DFT results

## rhombohedral FeF3 in #155, transition: Néel
r2SCAN linear response, mean field results
T_N^MFA (linear response): 629 K

## orthorhombic GaMn2NaO4 in #31
r2SCAN results
formation enthalpy: -2.0 eV per atom

## cubic MnSrO3 in #221
r2SCAN results
volume: 11 Å^3/atom
experiment: MnSrO3 (P63/mmc): volume = 11.64 Å³/atom (diffraction)

## monoclinic HfLi2O3 in #15
PBE results
net magnetization: 0.0 μ_B/atom

## rock salt LiCl in #225
HSE06 results
calculated energy gap: 7.8 eV
experiment: band gap = 9.4 eV

## monoclinic VCrO3 in #11
r2SCAN+U results
formation enthalpy: -2.3 eV per atom

## hexagonal Ni5Ta3Si in #193
r2SCAN results
net magnetization: 0.4 μ_B/atom

## MnCo4Be in P4/nmm
r2SCAN results
net magnetization: 1.5 μ_B/atom

## tetragonal Ni3CuO4 in #139
r2SCAN results
net magnetization: 0.0 μ_B/atom

## tetragonal Mn2MgCaSi2 in #99
r2SCAN results
net magnetization: 0.0 μ_B/atom

## KCaBi in P4/nmm
r2SCAN results
lattice mismatch strain on Si(001) (best symmetry-preserving match): 1.0 %
minimum matching area on Si(001) within 2% lattice mismatch: 30 Å²
lattice mismatch strain with Si(001) at the best simple match: 1.0 %

## tetragonal SrSiO4H2 in #100
r2SCAN results
formation enthalpy: -2.4 eV per atom

## orthorhombic ThLi2O3 in #71
r2SCAN results
mass density: 7.35 g cm⁻³
energy of cohesion: 5.79 eV per atom

## tetragonal CoBe2S3 in #119
r2SCANh results
net magnetization: 0.0 μ_B/atom

## tetragonal PtFe6MnN2 in #123
PBE results
net magnetization: 1.8 μ_B/atom

## cubic perovskite CrSrO3 in #221
r2SCAN results
formation enthalpy: -2.7 eV per atom

## cubic AlCo3 in #225
r2SCAN results
misfit strain for the best simple symmetry-preserving match to Ge(001): 0.3 %

## tetragonal AlSr2BaO4F in #140
r2SCAN results
volume: 15 Å^3/atom

## rhombohedral FeLaO3 in #167
r2SCAN results
formation enthalpy: -2.8 eV per atom
experiment: FeLaO3 (Pnma): formation enthalpy = -1351 kJ/mol (compiled experimental thermochemistry)

## MnSbO in P4/nmm
r2SCAN+rVV10 results
mass density: 5.50 g cm⁻³
E_hull (compound itself excluded from the hull): 136 meV/atom
energy of cohesion: 4.18 eV per atom
density of states at the Fermi level: 0.26 per eV per atom

## orthorhombic SrO2H2 in #62
HSE06 results
calculated energy gap: 5.9 eV

## trigonal MnAs in #156
r2SCAN results
highest magnetic moment on any atom: 3.98 μ_B
saturation magnetisation μ_0M_s: 0.00 T
unsigned degree of spin polarisation at EF: 0.0 %
E(lowest non-FM order) − E(FM): -11.8 meV per magnetic atom
experiment: MnAs (NiAs type, P63/mmc): ordered moment = 3.5 μB (powder, for Mn, 130 K, magnetic form factor extrapolated to zero scattering vector, neutron diffraction); MnAs (hexagonal, P63/mmc): saturation magnetisation = 0.842 T

## tetragonal TlRu2Mn4Te2 in #129
r2SCAN results
net magnetization: 0.0 μ_B/atom

## tetragonal GaMn2Y2Si in #99, double counting: fixed, kelvin: 600
PBEsol+DMFT at 600 K with a fixed double counting, paramagnetic results
paramagnetic DMFT band gap: 0.0 eV
largest long-lived local moment along one axis in paramagnetic DMFT: 3.3 μ_B
largest instantaneous local magnetic moment along one axis from DMFT: 3.50 μ_B

## L21 AlMnCo2
r2SCAN results
volume: 11 Å^3/atom

## Li3Co5Fe2Se10 in P-4m2
r2SCAN results
highest magnetic moment on any atom: 3.52 μ_B
saturation magnetisation μ_0M_s: 0.00 T
unsigned degree of spin polarisation at EF: 0.0 %
E(lowest non-FM order) − E(FM): -229 meV per magnetic atom

## K6MoO3(SO4)F4 in P3m1
r2SCAN results
lattice mismatch strain on Si(111) (best symmetry-preserving match): 0.6 %
minimum matching area on Si(111) within 2% lattice mismatch: 51 Å²
misfit strain for the best simple symmetry-preserving match to Si(111): 0.6 %
lattice mismatch strain with Si(111) at the best simple match: 0.6 %

## rhombohedral WCr3O6 in #148
r2SCAN+U results
highest magnetic moment on any atom: 2.42 μ_B
saturation magnetisation μ_0M_s: 0.00 T
E(lowest non-FM order) − E(FM): -232 meV per magnetic atom

## tetragonal SrBaB2O5 in #125
r2SCAN results
formation enthalpy: -3.0 eV per atom

## NaFeO2 in P41212
r2SCAN+U results
mass density: 3.31 g cm⁻³
E_hull (compound itself excluded from the hull): 10 meV/atom
experiment: NaFeO2 (phase not stated): density = 4.05 g/cm³

## eskolaite (Cr2O3)
r2SCAN+U results
formation enthalpy: -2.4 eV per atom
experiment: formation enthalpy = -1130 kJ/mol (298 K)

## Mn4AsCl5 in I41/amd
r2SCAN+U results
highest magnetic moment on any atom: 4.48 μ_B
saturation magnetisation μ_0M_s: 0.00 T
E(lowest non-FM order) − E(FM): -34 meV per magnetic atom